When hexagonal Ta5Si3 [P63/mcm] is calculated with GGA-PBEsol, the density is 13.00 g/cm³, the mean distance to the nearest neighbour is 2.592 Å, the lattice constant a is 7.472 Å, the lattice constant c is 5.227 Å and the mean distance from the Ta site to its first shell of neighbours is 2.918 Å. Experimentally, it has a density of 13.06 g/cm³ (hexagonal, theoretical density) and a = 7.459, c = 5.215 Å (Mn5Si3 type, Nowotny phase).

We ran GGA-PBE on Sr3Zr2NbO9 [P-3m1] (under uniaxial strain of +2.25% in the [11-20] direction) and found that its volume is 14.2 Å³ per atom.

When Ge8SSe7 [Pm] (+1.2% shear, axes [010] and [100]) is calculated with rev-vdW-DF2, the mean electron mass is 0.23 electron masses.

We ran GGA-PBE on Ca3FeBSi2 [C2/m] and found that its volume is 19.9 Å³ per atom.

We ran GGA-PBE on AuCo4AlS8 [F-43m] (at 4 GPa) and found that its volume is 15.6 Å³ per atom.

We ran GFN1-xTB (tight binding) on Ga3PAs2 [Pmm2] (ε_biax = +2% in the (100) plane) and found that its volume is 24.1 Å³ per atom.

We ran GGA-PBEsol on HP-LaPdSn and found that its volume is 23.2 Å³ per atom.

When NiRhCl6 [C2] is calculated with DFT-LDA, the net moment is 0.13 μB per atom.

We ran GGA-PBEsol on TiSiC2 [P6_3mc] and found that its energy of formation is -0.09 eV per atom.

We ran WC on AgInPCl [P-6m2] and found that its calculated band gap is 0.00 eV.

When YLuSe2F2 [R-3m] (ε_biax = +0.8% in the (0001) plane) is calculated with r2SCAN+D3(BJ), the mean electron mass is 0.52 electron masses.

We ran MACE-MPA-0 (machine-learned potential) on ZnIn2SiO6 [P-6m2] and found that its elastic constant C44 is 46.15 GPa, its Poisson's ratio (Hill average) is 0.337, its longitudinal speed of sound in a polycrystal is 4.721 km/s, its transverse speed of sound in a polycrystal is 2.340 km/s and its elastic Debye temperature is 339.5 K.

We ran optB88-vdW on ZnPbO2 [P4mm] and found that its volume is 16.3 Å³ per atom.

When B2 MgAu is calculated with SCAN, the density of states within about 0.2 eV of the Fermi level is 0.264 states/eV per atom and the mean Fermi velocity is 14.19 10⁵ m/s.

We ran rVV10 on AlBNAs [P3m1] and found that its density of states within about 0.2 eV of the Fermi level is 0.147 states/eV per atom.

We ran r²SCAN on zinc-blende InAs [F-43m] (+2% uniaxial strain along [111], other dimensions held) (remark: without LO-TO splitting) and found that its top optical phonon is 205 cm⁻¹. In experiments on unstrained InAs (zinc blende, F-43m), the highest zone-centre phonon is 217.3 cm⁻¹ (300 K, Raman).

We ran HSE on GeSi5 [P3m1] and found that its calculated band gap is 1.16 eV.

We ran GGA-PBE on SrZrCo4Ge4 [C2/m] and found that its calculated band gap is 0.00 eV.

When HfCo2Al2 [Pbcm] is calculated with GGA-PBE, the lattice constant a is 7.711 Å, the lattice constant b is 7.177 Å and the lattice constant c is 5.122 Å.

When MoSeTe [P-3m1] (ε_biax = +3% in the (0001) plane) is calculated with PBE+D3(BJ), the volume is 22.9 Å³ per atom.

When RbAgO [I4/mmm] is calculated with PBE+D3(BJ), the mean electron mass is 0.51 electron masses.

When Ba2TiSnO6 [Pmm2] (-1.6% uniaxial strain along [001]) is calculated with r²SCAN, the volume is 13.5 Å³ per atom.

When VMoSSe3 [P3m1] is calculated with rVV10, the energy of formation is -0.70 eV per atom.

When Sc2GeTiO7 [Cm] is calculated with GGA-PBE (remark: without LO-TO splitting), the top optical phonon is 908 cm⁻¹.

When wurtzite CuCl [P63mc] is calculated with PBEsol+U, the elastic constant C33 is 85.01 GPa and the elastic constant C44 is 10.72 GPa.

We ran PBE+D3(BJ) on HfZrCl8 [P2] and found that its energy of formation is -1.94 eV per atom.

When rock-salt InSb [Fm-3m] is calculated with GGA-PBE, the volume is 29.4 Å³ per atom. As measured, InSb (F-43m) has a volume of 33.85 Å³/atom (diffraction).

When Pb4HgSeTe4 [R3m] is calculated with PET-OMat-S (machine-learned potential) (remark: without LO-TO splitting), the top optical phonon is 123 cm⁻¹.

We ran GFN1-xTB (tight binding) on beta-tin Si [I4_1/amd] and found that its density of states within about 0.2 eV of the Fermi level is 0.533 states/eV per atom, its mean Fermi velocity is 8.090 10⁵ m/s, its shear modulus (Hill average) is 67.12 GPa, its Young's modulus (Hill average) is 169.7 GPa, its energy relative to the C2/m structure is 312.3 meV/atom and its Poisson's ratio (Hill average) is 0.264. In the lab, Si (Fd-3m) shows a shear modulus of 68.1 GPa (isotropic-solid value) and a Poisson's ratio of 0.279. In the lab, Si (phase not stated) shows a Young's modulus of 165 GPa (melt-infiltrated phase in SiC/SiC composite matrix, nanoindentation).

When LiPtAuGa [F-43m] is calculated with DFT-LDA, the energy of formation is -0.49 eV per atom.

When β-Si3N4 [P6_3/m] (initialized in the P63/m phase) is calculated with GGA-PBE, the lowest optical phonon at the zone centre (negative if imaginary) is 176.8 cm⁻¹ and the mean electronic relative permittivity is 4.267. Experiment gives it an electronic permittivity of 4.

When L12 Fe3Ni (keeping the Fe3Ga lattice) is calculated with GGA-PBEsol, the density of states within about 0.2 eV of the Fermi level is 1.234 states/eV per atom, the mean Fermi velocity is 2.803 10⁵ m/s, the spin polarisation near the Fermi level is -57.08 %, the largest spin moment on one atom is 2.568 μB, the Drude plasma energy (mean over directions) is 5.981 eV and the resistivity times mean free path, ρλ (mean over directions) is 6.245 10⁻¹⁶ Ω m².